First-principles data

MACE-MPA-0 (machine-learned potential) gives L12 PdFe3 (Pm-3m, No. 221) (remark: without LO-TO splitting) a top zone-centre optical mode of 195 1/cm.
HSE06@PBE gives a sheet of SnSSe a calculated energy gap of 1.65 eV.
PET-MAD-S 1.6 (machine-learned potential) gives Cd3PSb (Pmm2) a B_0 of 46 GPa.
RPBE predicts that gamma-TaNO (+1.6% uniaxial strain along [100]) has a calculated minimum direct band gap of 2.440 eV. When unstrained TaNO (C2/m) is measured, the smallest direct gap is 2.59 eV (powder, optical).